First-principles data

chalcopyrite CuGaTe$_2$, -0.75% uniaxial strain along [001] | PBEsol | theoretical lowest direct band-gap energy E$_{dir}$: 0.338 eV [measured: unstrained CuGaTe2 (chalcopyrite, I-42d): band gap = 1.18 eV]
Al2 O4 Sr1 (C2, No. 5), -0.75% biaxial strain in the (010) plane | DD-r2SCANH | theoretical lowest direct band-gap energy E$_{dir}$: 8.145 eV [measured: unstrained Al2 O4 Sr1 (P21): band gap = 6.5 eV]